First-principles data

| compound | symmetry | case | method | V/N [Å³ per atom] | experiment |
|---|---|---|---|---|---|
| CuAu₂AsSe₄ | I4̄2m | - | DFT (PBEsol) | 23.7 | - |
| CSi3 | P-6m2 | - | DFT (PBEsol) | 14.5 | - |
| CsAuCl₆ | R3̄ | - | DFT (r2SCAN) | 29.3 | - |
| Cs2YbCl4 | I4/mmm | at 1.5 GPa | hybrid DFT (HSE06) | 34.6 | - |
| monoclinic hafnium oxide | - | -1% biaxial strain in the (010) plane | DFT (r2SCAN) | 11.2 | unstrained HfO2 (P21/c): volume = 11.53 Å³/atom (diffraction) |
| KIrSe₂ | P3̄m1 | - | DFT (PBEsol) | 22.7 | - |
| RhAg | Pm3̄m | - | optB88-vdW | 16.2 | - |
| GaAlNP | R3m | - | r2SCAN+SOC | 15.3 | - |